DFT-PBE gives Mg<sub>2</sub>SSe (P3m1, trigonal) a crystal density of 2.662 g/cm³, a mean nearest-neighbour (NN) spacing of 2.498 Å, a lattice constant a of 4.150 Å, a c of 6.679 Å and an avg. NN distance at the Mg site (4 neighbors) of 2.530 Å. In experiments on BaPd2As2 (I4/mmm), a = 4.489, c = 10.322 Å (ThCr2Si2-type tetragonal, single crystal, 300 K, powder X-ray diffraction). DFT-PBE gives ThCr2Si2-type BaPd<sub>2</sub>As<sub>2</sub> (I4/mmm, tetragonal) a crystal density of 7.580 g/cm³, a mean nearest-neighbour (NN) spacing of 2.772 Å, a lattice constant a of 4.528 Å, a c of 10.68 Å and an avg. NN distance at the Pd site (4 neighbors) of 2.590 Å. rVV10 gives GeGaSbTe<sub>4</sub> (R3m, rhombohedral) a crystal density of 6.104 g/cm³, a mean nearest-neighbour (NN) spacing of 2.924 Å, a lattice constant a of 4.186 Å, a c of 41.65 Å and an avg. NN distance at the Ga site (6 neighbors) of 2.991 Å. PBE+D3(BJ) predicts that TiPtS2Se2 (C2/m) has a crystal density of 6.617 g/cm³, a mean nearest-neighbour (NN) spacing of 2.456 Å, a lattice constant a of 12.32 Å, a lattice parameter b of 3.543 Å, a c of 5.933 Å and a conventional unit cell angle β of 115.7 deg. PBE+D3(BJ) gives HfSnS<sub>4</sub> (P2/m, monoclinic) a crystal density of 5.278 g/cm³, a mean nearest-neighbour (NN) spacing of 2.551 Å, a lattice constant a of 5.788 Å, a lattice parameter b of 3.628 Å, a c of 6.376 Å and a conventional unit cell angle β of 91.57 deg. DFT-PBEsol predicts that GaAlN2 (Cm) (Cm order with 56% unlike pairs) has a crystal density of 4.745 g/cm³, a mean nearest-neighbour (NN) spacing of 1.905 Å, a lattice constant a of 11.55 Å, a lattice parameter b of 3.147 Å, a c of 7.457 Å and a conventional unit cell angle β of 105.0 deg. In experiments on NbN (NaCl type, Fm-3m), the density is 8.4 g/cm³. DFT-PBE predicts that niobium nitride (P6<sub>3</sub>mc, hexagonal) has a crystal density of 6.718 g/cm³, a mean nearest-neighbour (NN) spacing of 1.982 Å, a lattice constant a of 3.187 Å, a c of 6.009 Å and a d<sub>min</sub>(Nb–any atom) of 1.982 Å. DFT-PBEsol gives RuCuNb<sub>2</sub> (P4/mmm, tetragonal) a crystal density of 9.611 g/cm³, a mean nearest-neighbour (NN) spacing of 2.706 Å, a lattice constant a of 2.970 Å, a c of 6.865 Å and an avg. NN distance at the Nb site (14 neighbors) of 2.889 Å. When Al2O3 (hexagonal, R-3c) is measured, the density is 4 g/cm³. DFT-r2SCAN gives bixbyite-type alumina a crystal density of 3.869 g/cm³, a mean nearest-neighbour (NN) spacing of 1.857 Å, a lattice constant a of 8.880 Å and an avg. NN distance at the Al site (6 neighbors) of 1.915 Å. PBE+D3(BJ) predicts that CuInAsCl (R3m, rhombohedral) has a crystal density of 4.767 g/cm³, a mean nearest-neighbour (NN) spacing of 2.521 Å, a lattice constant a of 4.074 Å, a c of 21.00 Å and an avg. NN distance at the In site (4 neighbors) of 2.728 Å. DFT-PBE predicts that ZrNbCN (P4/mmm, tetragonal) has a crystal density of 7.432 g/cm³, a mean nearest-neighbour (NN) spacing of 2.264 Å, a lattice constant a of 3.202 Å, a c of 4.578 Å and an avg. NN distance at the Zr site (6 neighbors) of 2.273 Å. DFT-PBEsol predicts that ZrGeN2 (R-3m) has a crystal density of 6.306 g/cm³, a mean nearest-neighbour (NN) spacing of 2.276 Å, a lattice constant a of 3.231 Å, a c of 16.76 Å and an avg. NN distance at the Ge site (6 neighbors) of 2.455 Å. PBE+D3(BJ) gives NbSSe (P-3m1) a crystal density of 5.660 g/cm³, a mean nearest-neighbour (NN) spacing of 2.505 Å, a lattice constant a of 3.367 Å, a c of 12.19 Å and an avg. NN distance at the Nb site (6 neighbors) of 2.530 Å. DFT-r2SCAN predicts that PbSiCSn (P3m1) has a crystal density of 7.029 g/cm³, a mean nearest-neighbour (NN) spacing of 2.326 Å, a lattice constant a of 3.347 Å, a c of 26.75 Å and an avg. NN distance at the Pb site (4 neighbors) of 3.266 Å. DFT-r2SCAN predicts that GaAl3P4 (Cc) has a crystal density of 2.789 g/cm³, a mean nearest-neighbour (NN) spacing of 2.367 Å, a lattice constant a of 13.39 Å, a lattice parameter b of 7.732 Å, a c of 6.697 Å and a conventional unit cell angle β of 109.5 deg. DFT-PBEsol predicts that GaFe<sub>3</sub>O<sub>6</sub> (R3, rhombohedral) has a crystal density of 5.677 g/cm³, a mean nearest-neighbour (NN) spacing of 1.915 Å, a lattice constant a of 4.981 Å, a c of 13.61 Å and an avg. NN distance at the Ga site (6 neighbors) of 2.003 Å.